orthorhombic ordered CdSe₀.₁₂₅Te₀.₈₇₅ (#25) / HSE06 / computed band-gap energy 1.38 eV
tetragonal barium fluoride (BaF₂) (#129) / HSE06 / computed band-gap energy 8.48 eV; vs experimental value: BaF2 (Fm-3m): band gap = 10.6 eV
trigonal InGeP (#156), (0001) biaxial strain, ε = -0.75% / B1WC / computed band-gap energy 0.87 eV
tetragonal CaTaO₃ (#140) / PBEsol / computed band-gap energy 0.00 eV
rhombohedral Sr₃Ir₇Cu₂ (#166), at 2.5 GPa / HSE06 / computed band-gap energy 0.00 eV
monoclinic Zr₂CoGe₂ (#12), at 10 GPa / PBEsol / computed band-gap energy 0.00 eV
trigonal GeAs₄S₇ (#164) / HSE06 / computed band-gap energy 0.88 eV
4H-ZnS (P63mc), +3.6% shear strain between [0001] and [1-100] / r2SCAN / computed band-gap energy 2.69 eV; vs experimental value: unstrained ZnS (4H, P63mc): band gap = 3.85 eV
monoclinic C₈H₁₀P₂ (#14), at 2 GPa / rMS-RPBEl / computed band-gap energy 3.41 eV
HP-clinoenstatite magnesium metasilicate, +5.4% shear deformation between [001] and [010] / GLLB-SC / computed band-gap energy 8.43 eV; vs experimental value: unstrained MgSiO3 (enstatite, Pbca): band gap = 8.8 eV (300 K, normal-incidence specular reflectance)
tetragonal IrRh₆Cd (#123), in the unit cell of IrRh₆Zn / TM / computed band-gap energy 0.00 eV
LaYO3 (P-6m2), -1.6% biaxial strain in the (0001) plane / MS2 / computed band-gap energy 1.99 eV
hexagonal SrCaPt₆Ga₄ (#191) / PBEsol+SOC / computed band-gap energy 0.00 eV
monoclinic CoCu₅ (#12), in the unit cell of CoNi₅ / r2SCAN+SOC / computed band-gap energy 0.00 eV
rhombohedral Cd₂ScBiO₆ (#146) / r2SCAN0 / computed band-gap energy 3.75 eV
orthorhombic chlorine (Cl) (#61), at 4 GPa / HSE06+D3 / computed band-gap energy 3.59 eV
orthorhombic silicon monoselenide (SiSe) (#74) / GW (G₀W₀@HSE06) / computed band-gap energy 1.29 eV
triclinic C₁₀H₇F₂N₃O (#2), at 2 GPa / PBEsol+D3 / computed band-gap energy 2.98 eV
rhombohedral krypton (Kr) (#166) / SCAN0 / computed band-gap energy 9.78 eV; vs experimental value: Kr (solid, Fm-3m): band gap = 11.6 eV (single crystal)
tetragonal ZrIr₆Al (#123), under uniaxial strain of -2% in the [001] direction / HSE06 / computed band-gap energy 0.00 eV
tetragonal CaHgGa₆ (#123), at 5 GPa / HSE06 / computed band-gap energy 0.00 eV
tetragonal LiAgCrO₄ (#82), in the unit cell of LiAgMoO₄ / HSE06 / computed band-gap energy 2.98 eV
tetragonal Hg₃SnSe₂Te₂ (#123), in the unit cell of Pb₃SnSe₂Te₂ / r2SCAN / computed band-gap energy 0.00 eV
hexagonal Mn₃Pt (#194) / HISS / computed band-gap energy 0.00 eV; vs experimental value: Mn3Pt (cubic L1_2, Pm-3m): band gap = 0 eV (metallic, no gap)
nevskite (bismuth monoselenide), +1.5% shear deformation between [11-20] and [0001] / r2SCAN+D3(BJ) / computed band-gap energy 0.00 eV
orthorhombic Ba₂ZnO₃ (#71), +2% [100] uniaxial strain, lateral dimensions fixed / PBEsol+D3(BJ) / computed band-gap energy 0.90 eV
rhombohedral Rb₂Pb₂AsP (#160) / GW (G₀W₀@PBE) / computed band-gap energy 0.52 eV
orthorhombic Mo₃CAs (#63), (001) biaxial strain, ε = +1% / HSE06 / computed band-gap energy 0.00 eV
Ba3ZrTi2O9 (Amm2), -1% biaxial strain in the (001) plane / GW (G₀W₀@r2SCAN) / computed band-gap energy 3.68 eV
Au3Al5 (Pmmm) / MS-PBEl / computed band-gap energy 0.00 eV
tetragonal carbon diselenide (CSe₂) (#136) / optB86b-vdW / computed band-gap energy 2.40 eV
PdPtSe2O6 (P-1) / rSCAN / computed band-gap energy 1.26 eV